crystal	space group	experiment	method	computed E_g [eV]
Li2AgReCl8	P2/m	-	HSE06	0.83
Sc6P2OS3	C2/m	-	HSE06	0.00
Ti2Se3	R-3c	-	HSE06	0.23
NaAgCu2Cl4	I-42m	-	HSE06	2.61
Rb2KTlCl4	P2/m	-	HSE06	5.03
CsNa2VO4	I-42m	-	HSE06	5.18
Ba2NbVS6	C2/m	-	HSE06	1.09
C10H10N2O7S2Zn2	C2/c	-	HSE06	3.33
C16H15BrN2S2	P-1	-	HSE06	3.59
ordered CuTe0.5Se0.25S0.25	I-42m	-	r²SCAN	0.00
AgCd2(BO3)2	P-1	-	HSE06	1.94
Fr2CaI2Cl2	I4/mmm	-	HSE06	5.20
CsEuAsS3	P2_1/c	band gap = 2.0 eV	HSE06	2.08
Zr2IrPd	Amm2	-	r²SCAN	0.00
RbBa2(N3)5	P2/c	-	HSE06	5.10
Hg2NpBr4	P-1	-	r²SCAN+U	1.17